First-principles data

wurtzite AlN with Be on 12.5% of the cation sites and compensating vacancies on 4.17% of the N sites (stress-free, one quasi-random Al42Be6N46 cell) was studied in r2SCAN (remark: not checked against measurements), where its lattice constant a equals 3.094 Å and its lattice constant c equals 4.944 Å.
layer-ordered wurtzite AlN with dopants filling adjoining basal planes in succession (Mg on 12.5% and Hf on 12.5% of all cation sites) (variable-cell relaxation to zero stress, Al36Mg6Hf6N48 supercell) was studied in PBEsol (remark: not checked against measurements), where its lattice constant a equals 3.184 Å and its lattice constant c equals 5.130 Å.
B2 LaMg (Pm-3m) was studied in PBEsol, where its a equals 3.911 Å. As measured, LaMg (Pm-3m) has a = 3.965 Å (CsCl type, 298 K).
Within PBEsol, calcium-doped ZrO2 in the polar Pca2_1 phase, Ca on 3.12% of cation sites with compensating V_O on 1.56% of O sites ((111)-oriented film at -3% biaxial strain, single Zr31CaO63 special quasirandom structure) (remark: not checked against measurements) is found to have a lattice constant a of 5.192 Å, a b lattice parameter of 5.010 Å and a lattice constant c of 5.049 Å.
a perovskite cell of 8 CaTiO3 units with co-substitution of 1 Ca by Y and 1 Ti by Al (single quasirandom supercell with P1 symmetry at zero stress, pseudocubic axes a, b, c from shortest to longest) was studied in r²SCAN+rVV10 (remark: not checked against measurements), where its a equals 3.786 Å, its b-axis lattice constant equals 3.796 Å, its lattice parameter c equals 3.805 Å, its volume per formula unit equals 54.67 Å3, its ⟨B–X–B⟩ angle (B = octahedral cation, X = bridging anion) equals 153.9 ° and its maximum lattice angle deviation from 90° equals 1.1 °.
Within r²SCAN+rVV10, TiO2:Ga (rutile, 2 Ga_Ti + 1 V_O in 8 f.u.) (lowest-energy configuration found, (001) film under -2% biaxial strain, space group Cm, ideal rutile axes with a ≤ b) (remark: not checked against measurements) is found to have an a of 4.490 Å, a b-axis lattice constant of 4.490 Å, a lattice parameter c of 3.018 Å, a volume per formula unit of 30.40 Å3 and a maximum lattice angle deviation from 90° of 1.8 °.
fcc NbH2 was studied in RPBE, where its a equals 4.581 Å. Experiment gives it a = 4.53 Å (300 K, experimental value quoted in a review table).
the polar o-phase of ZrO2 (Pca2_1) with Ge substituting 3.12% of the cations and 3.12% of the O sites left vacant without charge compensation (0 GPa, Zr31GeO62 quasirandom supercell, single configuration) was studied in PBEsol (remark: not checked against measurements), where its lattice constant a equals 5.263 Å, its b lattice parameter equals 5.045 Å and its lattice constant c equals 5.080 Å.
Within LDA, magnesium-doped HfO2 in the polar Pca2_1 phase, Mg on 3.12% of cation sites with compensating V_O on 1.56% of O sites (0 GPa, Hf31MgO63 quasirandom supercell, single configuration) (remark: not checked against measurements) is found to have a lattice constant a of 5.174 Å, a b lattice parameter of 4.975 Å and a lattice constant c of 5.009 Å.
Within r²SCAN+rVV10, polar orthorhombic (Pca21) Hf0.5Zr0.5O2 with Er on 6.25% of the cation sites and compensating vacancies on 1.56% of the O sites ((001) film at +2% biaxial strain, one quasi-random Hf15Zr15Er2O63 cell) (remark: not checked against measurements) is found to have a lattice constant a of 5.366 Å, a b lattice parameter of 5.156 Å and a lattice constant c of 5.030 Å.
Within r²SCAN+rVV10, Y-doped zinc-blende Al0.75Sc0.25N (8.33% of cations replaced) (0 GPa, Al32Sc12Y4N48 quasirandom supercell, single configuration) (remark: not checked against measurements) is found to have a lattice constant a of 4.561 Å.
In-substituted wurtzite ZnO (cation-site fraction 12.5%) with compensating cation vacancies (cation-site fraction 6.25%) (0 GPa, Zn39In6O48 quasirandom supercell, single configuration) was studied in r²SCAN+rVV10 (remark: not checked against measurements), where its lattice constant a equals 3.285 Å and its lattice constant c equals 5.128 Å.
Within PBEsol, zinc blende GaN with La on 25% of the cation sites (stress-free, one quasi-random Ga36La12N48 cell) (remark: not checked against measurements) is found to have a lattice constant a of 4.743 Å.
(Al, F) co-doped rutile TiO2 with 1 Al replacing Ti and 1 F replacing O in 8 formula units (lowest-energy configuration found, (110) film under 0% biaxial strain, space group Cm, ideal rutile axes with a ≤ b) was studied in PBEsol (remark: not checked against measurements), where its a equals 4.583 Å, its b-axis lattice constant equals 4.583 Å, its lattice parameter c equals 2.935 Å, its volume per formula unit equals 30.81 Å3 and its maximum lattice angle deviation from 90° equals 1.0 °.
h-BN-like Al0.75Sc0.25N with 8.33% La substitution on the cation sublattice, layers constrained to be planar (0 GPa, Al32Sc12La4N48 quasirandom supercell, single configuration) was studied in PBEsol (remark: not checked against measurements), where its lattice constant a equals 3.496 Å and its lattice constant c equals 4.349 Å.
(Y, Cl) co-doped rutile TiO2 with 1 Y replacing Ti and 1 Cl replacing O in 8 formula units (space group Cm, lowest-energy configuration sampled, fully relaxed at zero pressure, a ≤ b in the parent rutile frame) was studied in r²SCAN+rVV10 (remark: not checked against measurements; its symmetry isn't settled), where its a equals 4.791 Å, its b-axis lattice constant equals 4.791 Å, its lattice parameter c equals 3.045 Å, its volume per formula unit equals 34.79 Å3 and its maximum lattice angle deviation from 90° equals 5.6 °.